crystal & space group & method & result & expt. \\
\hline
MoBeB & P$\bar{6}$m2 & r2SCAN meta-GGA & phonon-limited resistivity at 300 K along the most conductive direction (r2SCAN) 6.50 μΩ-cm; resistivity anisotropy ρ$_{max}$/ρ$_{min}$ (r2SCAN) 1.6; phonon contribution to the resistivity at 77 K (Ziman formula, r2SCAN meta-GGA) 0.70 μΩ-cm; temperature coefficient of the phonon-limited resistivity at 300 K in r2SCAN 0.436 % per K; τ$_{Drude}$ (300 K, r2SCAN) 15.8 fs; plasma energy ħω_p (r2SCAN) 5.98 eV & - \\
delta′-dititanium nitride & - & r2SCAN meta-GGA & phonon-limited resistivity at 300 K along the most conductive direction (r2SCAN) 34.96 μΩ-cm; resistivity anisotropy ρ$_{max}$/ρ$_{min}$ (r2SCAN) 1.32; phonon contribution to the resistivity at 77 K (Ziman formula, r2SCAN meta-GGA) 3.95 μΩ-cm; temperature coefficient of the phonon-limited resistivity at 300 K in r2SCAN 0.419 % per K; τ$_{Drude}$ (300 K, r2SCAN) 13.4 fs; plasma energy ħω_p (r2SCAN) 3.09 eV & - \\
CaZn & Pm$\bar{3}$m & r2SCAN meta-GGA & phonon-limited resistivity at 300 K along the most conductive direction (r2SCAN) 14.16 μΩ-cm; resistivity anisotropy ρ$_{max}$/ρ$_{min}$ (r2SCAN) 1; phonon contribution to the resistivity at 77 K (Ziman formula, r2SCAN meta-GGA) 2.90 μΩ-cm; temperature coefficient of the phonon-limited resistivity at 300 K in r2SCAN 0.35 % per K; τ$_{Drude}$(300 K) 8.6 fs; plasma energy ħω_p (r2SCAN) 6.32 eV & - \\
ScTaOs2 & Fm-3m & r2SCAN meta-GGA & phonon-limited resistivity at 300 K along the most conductive direction (r2SCAN) 5.38 μΩ-cm; resistivity anisotropy ρ$_{max}$/ρ$_{min}$ (r2SCAN) 1; phonon contribution to the resistivity at 77 K (Ziman formula, r2SCAN meta-GGA) 0.74 μΩ-cm; temperature coefficient of the phonon-limited resistivity at 300 K in r2SCAN 0.371 % per K; τ$_{Drude}$ (300 K, r2SCAN) 110.2 fs; plasma energy ħω_p (r2SCAN) 2.87 eV & - \\
fluorite-type lanthanum dihydride & - & r2SCAN meta-GGA & phonon-limited resistivity at 300 K along the most conductive direction (r2SCAN) 21.14 μΩ-cm; resistivity anisotropy ρ$_{max}$/ρ$_{min}$ (r2SCAN) 1; phonon contribution to the resistivity at 77 K (Ziman formula, r2SCAN meta-GGA) 3.68 μΩ-cm; relative temperature coefficient of the electron-phonon resistivity, d(ln ρ)/dT, at 300 K 0.39 % per K; τ$_{Drude}$ (300 K, r2SCAN) 14.7 fs; plasma energy ħω_p (r2SCAN) 3.97 eV & LaH2 (Fm-3m): plasma energy 3.88 eV (film, ellipsometry) \\
LiPt$_2$In & I4/mmm & r2SCAN meta-GGA & phonon-limited resistivity at 300 K along the most conductive direction (r2SCAN) 3.21 μΩ-cm; resistivity anisotropy ρ$_{max}$/ρ$_{min}$ (r2SCAN) 1.55; phonon contribution to the resistivity at 77 K (Ziman formula, r2SCAN meta-GGA) 0.80 μΩ-cm; temperature coefficient of the phonon-limited resistivity at 300 K in r2SCAN 0.356 % per K; τ$_{Drude}$ (300 K, r2SCAN) 22.2 fs; plasma energy ħω_p (r2SCAN) 7.23 eV & - \\
ThNiIn & P$\bar{6}$2m & r2SCAN meta-GGA & phonon-limited resistivity at 300 K along the most conductive direction (r2SCAN) 40.47 μΩ-cm & - \\
Hf$_2$TcIr & Fm$\bar{3}$m & r2SCAN meta-GGA & phonon-limited resistivity at 300 K along the most conductive direction (r2SCAN) 7.08 μΩ-cm; resistivity anisotropy ρ$_{max}$/ρ$_{min}$ (r2SCAN) 1; phonon contribution to the resistivity at 77 K (Ziman formula, r2SCAN meta-GGA) 1.00 μΩ-cm; temperature coefficient of the phonon-limited resistivity at 300 K in r2SCAN 0.367 % per K; τ$_{Drude}$(300 K) 60.4 fs; plasma energy ħω_p (r2SCAN) 3.38 eV & - \\
vanadium monophosphide & P$\bar{6}$m2 & r2SCAN meta-GGA & phonon-limited resistivity at 300 K along the most conductive direction (r2SCAN) 17.48 μΩ-cm; resistivity anisotropy ρ$_{max}$/ρ$_{min}$ (r2SCAN) 1.95; phonon contribution to the resistivity at 77 K (Ziman formula, r2SCAN meta-GGA) 1.52 μΩ-cm; relative temperature coefficient of the electron-phonon resistivity, d(ln ρ)/dT, at 300 K 0.44 % per K; τ$_{Drude}$ (300 K, r2SCAN) 36.1 fs; plasma energy ħω_p (r2SCAN) 2.29 eV & - \\
LaBe2Ga2 & I4/mmm & r2SCAN meta-GGA & phonon-limited resistivity at 300 K along the most conductive direction (r2SCAN) 17.32 μΩ-cm; resistivity anisotropy ρ$_{max}$/ρ$_{min}$ (r2SCAN) 1.06; phonon contribution to the resistivity at 77 K (Ziman formula, r2SCAN meta-GGA) 2.78 μΩ-cm; temperature coefficient of the phonon-limited resistivity at 300 K in r2SCAN 0.38 % per K; τ$_{Drude}$ (300 K, r2SCAN) 9.6 fs; plasma energy ħω_p (r2SCAN) 5.36 eV & - \\
A15 Nb$_3$Sb & - & r2SCAN meta-GGA & phonon-limited resistivity at 300 K along the most conductive direction (r2SCAN) 75.22 μΩ-cm; resistivity anisotropy ρ$_{max}$/ρ$_{min}$ (r2SCAN) 1; phonon-limited electrical resistivity at 77 K from the Ziman formula 9.81 μΩ-cm; temperature coefficient of the phonon-limited resistivity at 300 K in r2SCAN 0.37 % per K; τ$_{Drude}$ (300 K, r2SCAN) 11.6 fs; plasma energy ħω_p (r2SCAN) 2.37 eV & - \\
Zr$_5$Sn$_3$O & P6$_3$/mcm & r2SCAN meta-GGA & phonon-limited resistivity at 300 K along the most conductive direction (r2SCAN) 38.65 μΩ-cm; resistivity anisotropy ρ$_{max}$/ρ$_{min}$ (r2SCAN) 3.97; phonon contribution to the resistivity at 77 K (Ziman formula, r2SCAN meta-GGA) 11.74 μΩ-cm; temperature coefficient of the phonon-limited resistivity at 300 K in r2SCAN 0.366 % per K; τ$_{Drude}$ (300 K, r2SCAN) 7.9 fs; plasma energy ħω_p (r2SCAN) 2.84 eV & - \\
HfZnGaAl & Pmmm & r2SCAN meta-GGA & phonon-limited resistivity at 300 K along the most conductive direction (r2SCAN) 6.73 μΩ-cm; resistivity anisotropy ρ$_{max}$/ρ$_{min}$ (r2SCAN) 1.13; phonon contribution to the resistivity at 77 K (Ziman formula, r2SCAN meta-GGA) 1.01 μΩ-cm; temperature coefficient of the phonon-limited resistivity at 300 K in r2SCAN 0.37 % per K; τ$_{Drude}$ (300 K, r2SCAN) 18.9 fs; plasma energy ħω_p (r2SCAN) 6.01 eV & - \\
La$_2$ON & R$\bar{3}$m & r2SCAN meta-GGA & phonon-limited resistivity at 300 K along the most conductive direction (r2SCAN) 18.60 μΩ-cm; resistivity anisotropy ρ$_{max}$/ρ$_{min}$ (r2SCAN) 1.02; phonon contribution to the resistivity at 77 K (Ziman formula, r2SCAN meta-GGA) 1.82 μΩ-cm; relative temperature coefficient of the electron-phonon resistivity, d(ln ρ)/dT, at 300 K 0.40 % per K; τ$_{Drude}$ (300 K, r2SCAN) 9.5 fs; plasma energy ħω_p (r2SCAN) 5.23 eV & - \\
Ni$_3$Pd$_3$Ge$_2$As & P$\bar{6}$2m & r2SCAN meta-GGA & phonon-limited resistivity at 300 K along the most conductive direction (r2SCAN) 11.81 μΩ-cm; resistivity anisotropy ρ$_{max}$/ρ$_{min}$ (r2SCAN) 1.71; phonon contribution to the resistivity at 77 K (Ziman formula, r2SCAN meta-GGA) 2.54 μΩ-cm; temperature coefficient of the phonon-limited resistivity at 300 K in r2SCAN 0.35 % per K; τ$_{Drude}$ (300 K, r2SCAN) 24.0 fs; plasma energy ħω_p (r2SCAN) 3.85 eV & - \\
Heusler LuPd$_2$In & - & r2SCAN meta-GGA & phonon-limited resistivity at 300 K along the most conductive direction (r2SCAN) 15.15 μΩ-cm; resistivity anisotropy ρ$_{max}$/ρ$_{min}$ (r2SCAN) 1; phonon contribution to the resistivity at 77 K (Ziman formula, r2SCAN meta-GGA) 3.34 μΩ-cm; temperature coefficient of the phonon-limited resistivity at 300 K in r2SCAN 0.34 % per K; τ$_{Drude}$(300 K) 8.1 fs; plasma energy ħω_p (r2SCAN) 6.30 eV & - \\